Computed values

TPSS predicts that rhombohedral BaPb3 in R-3m, No. 166 has a DOS near E_F (about ±0.4 eV) of 0.502 states/eV per atom. vdW-DF-cx gives diamond-cubic germanium in Fd-3m, No. 227 a mean atomic volume of 23.6 Å³ per atom. In experiments on it, the volume is 22.63 Å³/atom (diffraction).